Computed values

monoclinic GaAl₂N₂P in Cm by LDA (remark: doubtful: the gap is so narrow that the bands may be crossed or inverted) -> calculated minimum direct band gap 0.056 eV
Sr2ZrTiO6 in C2/m, +1.6% biaxial strain in the (001) plane by AM05 -> calculated minimum direct band gap 2.613 eV
GeSi3 in P-6m2, -3% biaxial strain in the (0001) plane, other dimensions held by SCAN -> calculated minimum direct band gap 1.532 eV
tetragonal Rb₃TlCl₄ in I4/mmm, ε_biax = -1.5% in the (100) plane by HSE06 -> calculated minimum direct band gap 4.736 eV
ZnSb2Te in R3m by SCAN+rVV10 (remark: doubtful: the gap is so narrow that the bands may be crossed or inverted) -> calculated minimum direct band gap 0.413 eV
B1 AlN, under +1.2% shear between [110] and [001] by TPSSh -> calculated minimum direct band gap 6.715 eV [experimental value: AlN (F-43m): smallest direct gap = 5.93 eV (film, spectroscopic ellipsometry)]
tetragonal ordered In₀.₅Al₀.₅P₀.₂₅As₀.₇₅ in P4̄m2 by HSE06 -> calculated minimum direct band gap 1.661 eV
cubic Rb₂NiF₆ in Fm3̄m, at the lattice parameters of Cs₂NiF₆ by r²SCAN -> calculated minimum direct band gap 2.527 eV
orthorhombic ZnIn₂O₄ in Cmcm by PBEsol+D3 -> calculated minimum direct band gap 0.879 eV
trigonal LaH₂I in P3̄m1 by DD-r2SCANH -> calculated minimum direct band gap 4.087 eV
CNH6F in R3m by DD-PBE0 -> calculated minimum direct band gap 11.80 eV
monoclinic As₄O₅ in P2₁/m by HISS+SOC -> calculated minimum direct band gap 3.515 eV